Benchmark for YPd2Zn (P63/mmc)

Lattice constant a. Calculations give 4.372 Å with r²SCAN. Measurements give 4.373 Å (X-ray diffraction).

Lattice constant c. Calculations give 8.965 Å with r²SCAN. Experiment gives 8.914 Å (X-ray diffraction).